optB88-vdW run on WTaTe4 in P-6m2 finished: volume = 27.3 Å³/atom
MACE-MPA-0 (machine-learned potential) run on W3GeSi5 in Fmm2, -3% uniaxial strain along [001] finished: volume = 13.6 Å³/atom
GGA-PBE run on Sn2PbBaO6 in P4/mmm finished: volume = 14.4 Å³/atom
RPBE run on WTiSi4 in F222 finished: volume = 14.0 Å³/atom
PET-OMat-S (machine-learned potential) run on Pb3AsPO8 in R3m finished: volume = 14.7 Å³/atom
non-SCC DFTB (tight binding) run on 6H-SiC in P63mc finished: volume = 10.5 Å³/atom; vs observed: volume 10.36 Å³/atom (6-layer polytype, diffraction)
PBE+U run on Cd2SeTe in P-4m2 finished: volume = 33.0 Å³/atom
GGA-PBE run on HfSn2 in P6222 finished: volume = 22.7 Å³/atom
MACE-MPA-0 (machine-learned potential) run on Ti4CN3 in C2/m, +0.75% biaxial strain in the (001) plane finished: volume = 9.7 Å³/atom
AM05 run on Mn3Ge in P63/mmc finished: volume = 11.5 Å³/atom
MACE-MPA-0 (machine-learned potential) run on AlGa2InO6 in R3, -3% [1-100] uniaxial strain finished: volume = 10.3 Å³/atom
MACE-MPA-0+D3(BJ) (machine-learned potential) run on Pb2HfTiO6 in P4mm, -0.5% uniaxial strain along [001] finished: volume = 13.6 Å³/atom
GGA-PBEsol run on AuHf2 in I4/mmm, (001) in-plane biaxial strain of -1.5% finished: volume = 19.6 Å³/atom; vs observed: unstrained AuHf2 (I4/mmm): volume 20.19 Å³/atom (diffraction)
GGA-PBEsol run on CuIr in P-6m2 finished: volume = 13.1 Å³/atom
GGA-PBEsol run on AlGaSb2 in Pmc21 finished: volume = 28.9 Å³/atom
PET-MAD-S 1.6 (machine-learned potential) run on KSrI3 in Pm-3m, at 1.5 GPa finished: volume = 47.5 Å³/atom